[vdW-DF3-opt1] AlGa5N6 in C222, No. 21 (remark: doubtful: it includes the strain energy of another functional's geometry): formation energy = -0.79 eV per atom
[Stillinger-Weber (force field)] Hg5S2Se3 in R3m, No. 160: bulk modulus = 58 GPa
[AM05] MgHf in P4/nmm, No. 129, on the lattice of HfCd: density of states within about 0.2 eV of the Fermi level = 0.621 states/eV per atom
[r²SCAN] AlSb in P4_2/mnm, No. 136, -1.5% uniaxial strain along [110] (remark: without LO-TO splitting): highest zone-center phonon = 335 cm⁻¹; vs observed: unstrained AlSb (F-43m): highest zone-centre phonon 319 cm⁻¹ (infrared reststrahlen reflectivity)
[GGA-PBEsol] wurtzite AlN in P6_3mc, No. 186: volume = 10.5 Å³ per atom; vs observed: volume 10.43 Å³/atom (diffraction)
[rVV10] CIn4Cl6O in R3m (remark: doubtful): hole mass (harmonic mean over directions) = 1.151 m_e
[HSE] LuYO3 in R32, No. 155: theoretical smallest direct gap = 6.037 eV
[r²SCAN] Cd4SO3 in P-43m, No. 215: density = 5.977 g/cm³, mean distance to the nearest neighbour = 2.260 Å, lattice constant a = 5.280 Å, mean distance from S to its 4 nearest neighbours = 2.479 Å, mean distance from O to its 4 nearest neighbours = 2.229 Å
[r²SCAN] Al4Cu3Pt in P4/mmm, No. 123: lowest optical phonon at the zone centre (negative if imaginary) = 75.68 cm⁻¹
[AM05] gamma′-Co4N, -3% biaxial strain in the (111) plane: density of states within about 0.2 eV of the Fermi level = 1.337 states/eV per atom, spin polarisation near the Fermi level = -70.11 %, largest spin moment on one atom = 1.878 μB, energy relative to the unstrained cell = 21.77 meV/atom, mean in-plane stress, positive in tension = -11.91 GPa; vs observed: Co4N (Pm-3m): ordered moment 1.43 μB (film, for Co, 300 K, XMCD)
[PET-OMAD-S (machine-learned potential)] InCdBiBr5Cl in P1: transverse speed of sound in a polycrystal = 1.074 km/s, elastic Debye temperature = 110.9 K
[MS-PBEl] Al5CuAg4 in P4/mmm, No. 123: density of states within about 0.2 eV of the Fermi level = 0.369 states/eV per atom
[GGA-PBEsol] PbSn3S3Se in Cm, No. 8: bulk modulus = 55 GPa
[r²SCAN] Hf4N2AsTe in P-6m2, No. 187: phonon-limited resistivity at 300 K = 45.4 μΩ cm
[HSE] YAg2KCl6 in R-3, No. 148: theoretical band gap = 4.73 eV
[DFT-LDA] VSi2C3 in P3m1, No. 156: magnetic moment = 0.00 μB per atom